formula	space group	method	remark	ΔE_f [eV/atom]	measured
Li₂SrSnSe₄	I4̄2m	rMS-RPBEl	-	-1.15	-
Y2PtZn	P4/mmm	WC	-	-0.78	-
Ag₂CdPbS₃Te	Cm	LDA	doubtful: it includes the strain energy of another functional's geometry	-0.21	-
Sc₂SnSb	Cmcm	PBEsol	-	-0.83	-
SnSTe	P2/m	RPA@r2SCAN	-	-0.32	-
Ag₃In₅	Cm	HSE06	-	0.01	-
HfCr₃C₂N₂	C2/m	r2SCAN+rVV10	doubtful: it includes the strain energy of another functional's geometry	-0.38	-
Ca₅Au₄Pb	P4/mmm	MS-B86bl	doubtful: it includes the strain energy of another functional's geometry	-0.72	-
Ge₃Bi₂Te₆	R3̄m	r²SCAN	doubtful: it includes the strain energy of another functional's geometry	-0.12	formation enthalpy = -266.9 kJ/mol (powder, 298 K, EMF of concentration cells)
Hf₂Ta₂C₃	C2/m	RPA@r2SCAN	-	-0.86	-
Sc2Fe17	R-3m	MACE-MPA-0 (machine-learned potential)	-	0.00	-
C₄H₁₂CdI₂N₄Se₄	Fdd2	r2SCAN+D3(BJ)	doubtful: it includes the strain energy of another functional's geometry	-0.18	-